Calculated properties

Crystal, Space group, System, Functional, Remark, Result, measured
Sr2Pt2Cd, Immm, +6.75% shear strain between [100] and [010], DFT (r2SCAN), -, average nearest-neighbor distance 2.887 Å; minimum first-shell coordination distance d_min of Pt 2.708 Å; maximum distance from Pt to its first-shell neighbors 2.868 Å, -
monoclinic RuO4, "C2/c, No. 15", -, r2SCAN+D3(BJ), -, minimum first-shell coordination distance d_min of O 1.688 Å; maximum distance from O to its first-shell neighbors 1.689 Å, -
trigonal TiZrS4, "P3m1, No. 156", uniaxial strain ε = -0.75% along [11-20], PBE+D3(BJ), -, lattice parameter along the a axis 3.512 Å; c-axis lattice parameter 11.45 Å; theoretical density 3.648 g/cm^3; average nearest-neighbor distance 2.483 Å; minimum first-shell coordination distance d_min of Ti 2.434 Å; maximum distance from Ti to its first-shell neighbors 2.450 Å, -
MgCdSn2O6, Cm, -2% uniaxial strain along [100], DFT (r2SCAN), -, theoretical lowest direct bandgap 1.795 eV, -
orthorhombic PtPd2, "Cmcm, No. 63", -, DFT (PBEsol), doubtful, electronic density of states near the Fermi level (within about 0.4 eV) 1.534 states/eV per atom, -
rhombohedral AgMnO2, "R-3m, No. 166", -, DFT (PBEsol), -, mean atomic volume 11 Å^3/atom, -
rhombohedral MgSnN2, "R3m, No. 160", -, PBE+D3(BJ), doubtful: it includes the strain energy of another functional's geometry, enthalpy of formation -0.3 eV/atom, -
CsCl-type FeAl, -, -, DFT (PBE), without LO-TO splitting, highest-frequency Γ mode without LO–TO splitting 346 1/cm, -
In2GaAlO6, P-6m2, +3% biaxial strain in the (11-20) plane, SevenNet-l3i5+D3(BJ) (machine-learned potential), -, strain energy E_s 16.97 meV per atom; mean in-plane normal stress in the tension-positive convention 7.948 GPa, -
trigonal Ta3Nb3C4, "P3m1, No. 156", -, DFT (PBEsol), doubtful: it includes the strain energy of another functional's geometry, enthalpy of formation -0.7 eV/atom, -
monoclinic LiCoGe2O6, "C2/c, No. 15", -, PBE+U, -, mean atomic volume 11 Å^3/atom, -
tetragonal WO3, "P-42_1m, No. 113", +1.5% isotropic strain within the (001) plane, DFT (PBE), -, strain energy E_s 2.620 meV per atom; mean in-plane normal stress in the tension-positive convention 1.692 GPa, -
InGaSe2, P-6m2, -, PET-OMAD-S+D3(BJ) (machine-learned potential), -, enthalpy of formation -0.5 eV/atom, -
cubic GaAs, -, +4.5% shear deformation between [110] and [001], HSE06@PBE, -, theoretical energy band gap 1.0 eV, "unstrained GaAs (zincblende, F-43m): band gap 1.42 eV (300 K, spectroscopic ellipsometry)"
SnSi2O6, C222, -, PET-OMAD-S (machine-learned potential), -, mean atomic volume 16 Å^3/atom, -
Bi2ScAlO6, C2/m, -, DFT (PBEsol), -, CBM effective mass 0.22 m_e, -
orthorhombic Ca2PdO3, "Immm, No. 71", -, DFT-LDA, doubtful: the gap is so narrow that the bands may be crossed or inverted, theoretical energy band gap 0.0 eV, -
tetragonal MnPbF6, "P4/mmm, No. 123", keeping the HgPbF6 lattice, PBE+D3(BJ), -, net magnetization 0.5 μB/atom, -
Zn4SSe2Te, Ama2, -, PET-OMat-S (machine-learned potential), -, enthalpy of formation -0.7 eV/atom, -
monoclinic Li4MnTeO6, "C2, No. 5", -, DFT (r2SCAN), -, highest spin magnetic moment among all atomic sites 4.510 Bohr magnetons, -
Ga4PAs3, P3m1, at 1.5 GPa, GW (G0W0@PBE), -, theoretical lowest direct bandgap 1.294 eV, "Ga4PAs3 (alloy, F-43m): band gap 1.72 eV (film, photoluminescence)"
tetragonal HfNbCN, "P4/mmm, No. 123", +1.5% isotropic strain within the (001) plane, DFT (PBE), -, mean atomic volume 12 Å^3/atom, -
tetragonal HfZr2N3, "I4/mmm, No. 139", -, DFT (r2SCAN), -, electronic density of states near the Fermi level (within about 0.2 eV) 0.305 states/eV per atom, -
GaSe, P63/mmc, on the lattice of GaTe, hybrid DFT (HSE06), -, theoretical energy band gap 0.6 eV, unstrained GaSe (phase not stated): band gap 2.0 eV